Simulation summary

Crystal	Symmetry	System	Method	Remark	Result	lab value
tetragonal MnIr2Al3	P4/mmm, no. 123	-	MACE-MPA-0 (machine-learned potential)	-	lowest Γ-point phonon frequency excluding acoustic modes (imaginary reported as negative) 82.10 cm-1	-
rhombohedral ErPtO2	R-3m, no. 166	on the lattice of ErNiO2	HSE06	-	maximum site-projected spin moment 2.934 Bohr magnetons	-
V5B2C2	P63/mmc	-	PBE	-	net magnetization 0.00 Bohr magnetons per atom	-
orthorhombic KAsSn2O6	Amm2, no. 38	at 6 GPa	WC	-	me* 0.40 m₀	-
Ba4AgYO6	Cmcm	at 20 GPa	B3LYP	-	computed E_gap 2.80 eV	-
orthorhombic CAuClSe	Cmcm, no. 63	-0.5% biaxial strain in the (010) plane	LDA	-	directionally averaged hole effective mass (harmonic mean) 1.288 m₀	-
Ru2Ir9Co	P4/mmm	+2.4% biaxial strain in the (001) plane	LDA	doubtful	net magnetization 0.02 Bohr magnetons per atom	-
monoclinic NbOBr2I	C2, no. 5	-	r2SCAN+D3(BJ)	-	directionally averaged hole effective mass (harmonic mean) 2.318 m₀	-
rhombohedral GaAl4P2As3	R3m, no. 160	+3.6% shear strain between [11-20] and [0001]	SevenNet-l3i5 (machine-learned potential)	-	strain energy 2.723 meV per atom; shear stress 1.087 GPa	-
cubic TaRhCo4	F-43m, no. 216	-	MACE-MPA-0 (machine-learned potential)	-	lowest Γ-point phonon frequency excluding acoustic modes (imaginary reported as negative) 96.58 cm-1	-
tetragonal Tl2FeF5	P4/mmm, no. 123	-	HSE06	-	net magnetization 0.00 Bohr magnetons per atom	-
orthorhombic CdH2F4	Fddd, no. 70	-	HSE06	-	computed E_gap 7.01 eV	-
rhombohedral BaOsF6	R-3m, no. 166	-	r2SCAN+D3(BJ)-ATM	-	net magnetization 0.25 Bohr magnetons per atom	-
shandite Co3Sn2S2	-	-0.5% biaxial strain in the (10-10) plane	vdW-DF2	-	density of electronic states g(E) within roughly 0.2 eV on either side of the Fermi level 0.447 states/eV per atom; spin polarization near the Fermi level 53.16 %; maximum site-projected spin moment 0.344 Bohr magnetons	unstrained Co3Sn2S2 (rhombohedral shandite, R-3m): ordered moment = 0.3 μB (for Co, earlier transport measurements as cited)
hexagonal Pu2Fe	P-62m, no. 189	-	PBEsol	doubtful	density of electronic states g(E) within roughly 0.2 eV on either side of the Fermi level 3.363 states/eV per atom; spin polarization near the Fermi level 71.59 %; maximum site-projected spin moment 4.801 Bohr magnetons	-
tetragonal RbMnSb	P4/nmm, no. 129	on the lattice of RbMnAs	BEEF-vdW	doubtful: this method may have relaxed the cell to another structure than the given one	computed E_gap 0.00 eV	-
cubic Cu3NiTe4	P-43m, no. 215	-	HSE06	-	average volume per atom 24.4 A^3/atom	-
rhombohedral GeSi8C	R3m, no. 160	-	PBEsol	-	average volume per atom 18.3 A^3/atom	-
triclinic PdGaBr6	P-1, no. 2	-	r2SCAN	-	density of electronic states g(E) within roughly 0.2 eV on either side of the Fermi level 0.612 states/eV per atom	-
Fe3Cu5	P2/m	-	PBEsol	doubtful: the cells may be in different spin or electronic states, so their differences needn't come from the stated change	crystallographic density Dx 8.857 g/cm³; mean NN distance 2.472 Å; cell length a 5.105 Å; lattice constant b 3.482 Å; c 5.119 Å; angle β between the conventional lattice vectors a and c 91.32 degrees	-
rhombohedral CoNi	R-3m, no. 166	at 9 GPa	r2SCAN-L	-	net magnetization 1.16 Bohr magnetons per atom	CoNi (Fm-3m) at ambient pressure: saturation moment per atom = 1.2 μB (extrapolated to 0 K and infinite field, magnetic induction)
Ni5Cu	P4/mmm	-	r2SCAN	-	average volume per atom 10.7 A^3/atom	-
tetragonal ordered Si0.5Sn0.5	I-4, no. 82	-1.6% biaxial strain in the (001) plane	r2SCAN	-	average volume per atom 26.3 A^3/atom	-
MnPtP	P4/nmm	-	HSE06	doubtful: it includes the strain energy of another functional's geometry	formation energy -0.24 eV atom⁻¹	-
tetragonal Yb4Bi2O	I4/mmm, no. 139	-	vdW-DF2	4f levels left out	computed minimum direct band gap 0.764 eV	-
ZrMoSi2C4	P3m1	P3m1 order with 20% unlike pairs	PET-MAD-S 1.6 (machine-learned potential)	-	energy measured from that of the P3m1 ordering with an unlike-pair fraction of 40% -99.86 meV per atom	-
Co5Ga6	Immm	+2% uniaxial strain along [100]	PBEsol	-	density of electronic states g(E) within roughly 0.4 eV on either side of the Fermi level 0.545 states/eV per atom; strain energy 3.539 meV per atom; uniaxial stress σ (positive in tension) 4.704 GPa	-
orthorhombic CuZnGa2	Cmcm, no. 63	-	HSE06	-	formation energy -0.02 eV atom⁻¹	-
orthorhombic Li7Cu	Fmmm, no. 69	on the lattice of Au7Cu	HSE12	-	computed E_gap 0.00 eV	-
tetragonal CuZrP2	P4/nmm, no. 129	-	MACE-MPA-0 (machine-learned potential)	-	formation energy -0.79 eV atom⁻¹	-
Cu2GeTe3	Imm2	+0.5% uniaxial strain along [001]	PBEsol	-	average volume per atom 26.2 A^3/atom	-
triclinic C12H4I4O2S4	P-1, no. 2	-	optPBE-vdW	-	average volume per atom 17.7 A^3/atom	volume = 17.76 Å³/atom (300 K, diffraction)